SrTi$_2$O$_5$ [C2, #5] by r2SCAN+D3(BJ) -> calculated widest gap near the Fermi level 2.563 eV, calculated gap between filled and empty levels 2.563 eV
In$_5$AlAs$_6$ [P31m, #157], neutral arsenic vacancy (site 3 of 3), cell size N$_{atoms}$ = 36 by r2SCAN -> calculated widest gap near the Fermi level 0.484 eV, calculated gap between filled and empty levels 0.000 eV
wolframite-type InVO4 [P2/c], Na substituting for In, 1 in 4 by TM (remark: doubtful: the run may have ended in a false, metastable or unconverged electronic or spin state) -> calculated widest gap near the Fermi level 2.059 eV, calculated gap between filled and empty levels 0.000 eV
Ra$_2$LaOsO$_6$ [Fm-3m, #225], neutral interstitial copper, cell size N$_{atoms}$ = 30 by r2SCAN+D3(BJ) (remark: not the ground state) -> calculated widest gap near the Fermi level 0.763 eV, calculated gap between filled and empty levels 0.000 eV
Rb$_2$Cu$_2$TiS$_4$ [P4$_2$/mcm, #132], vanadium incorporated on the titanium sublattice, 1 of 4 replaced by r2SCANh (remark: doubtful) -> calculated widest gap near the Fermi level 1.286 eV; vs lab value: undoped Rb2Cu2TiS4 (P42/mcm): band gap 2.19 eV (optical absorption)
In$_3$Ga$_2$Al$_3$As$_8$ [Cm, #8], selenium incorporated on the arsenic sublattice (site 4 of 8), 1 of 24 replaced by HSE06 -> calculated widest gap near the Fermi level 0.520 eV, calculated gap between filled and empty levels 0.000 eV
Al$_4$AsSb$_3$ [I-42m, #121] by HSE06 -> calculated widest gap near the Fermi level 1.664 eV, calculated gap between filled and empty levels 1.664 eV
Bi$_2$Si$_3$O$_9$ [P6$_3$/m, #176], potassium incorporated on the bismuth sublattice, 1 of 4 replaced by HSE06 -> calculated widest gap near the Fermi level 2.337 eV, calculated gap between filled and empty levels 2.224 eV
InSiTe$_3$ [P-31m, #162], beryllium incorporated on the silicon sublattice, 1 of 6 replaced by HSE06+D3(BJ) -> calculated widest gap near the Fermi level 0.513 eV, calculated gap between filled and empty levels 0.000 eV
Cs2PdSeTe [Cm] by r2SCAN -> calculated widest gap near the Fermi level 1.068 eV, calculated gap between filled and empty levels 1.068 eV
BaCaZnBi$_2$ [Cmc2$_1$, #36], germanium incorporated on the bismuth sublattice (8-fold site), 1 of 12 replaced by HSE06 -> calculated widest gap near the Fermi level 0.228 eV, calculated gap between filled and empty levels 0.000 eV
In$_2$Ga$_2$AlN$_5$ [Cm, #8] by HSE06 -> calculated widest gap near the Fermi level 1.942 eV, calculated gap between filled and empty levels 1.942 eV